compound	space group	system	theory	remark	result	expt.
WPt6Ga	P4/mmm	-	mBEEF	-	volume 14.6 Å³ per atom	-
C48H20I4	P-1	-	PET-MAD-S 1.6+D3(BJ) (machine-learned potential)	-	bulk modulus 10 GPa	-
Zr5Ru4Co	P4/mmm	at 6 GPa	r2SCAN meta-GGA	-	change in volume -2.998 %	-
CaTiSiGeO7	P1	-	TPSS	doubtful: it includes the strain energy of another functional's geometry	formation energy -2.66 eV per atom	-
CsLuCl2Br2	R3m	-	AM05	doubtful	electron effective mass 1.66 electron masses	-
Xe	P63/mmc	-	HSE06+D3	-	density 3.036 g/cm³; mean distance to the nearest neighbour 4.662 Å; lattice constant a 4.662 Å; lattice constant c 7.633 Å; shortest distance from Xe to another atom 4.662 Å	Xe (P63/mmc): a = 4.34 Å (film, 26 K); Xe (fcc, Fm-3m): density = 3.77 g/cm³
Ni5Cu	P-6m2	-	DFT (PBEsol)	-	volume 10.5 Å³ per atom	-
Sr3CaCd4O8	Pm	-	HSE06 hybrid DFT	-	calculated band gap 1.94 eV	-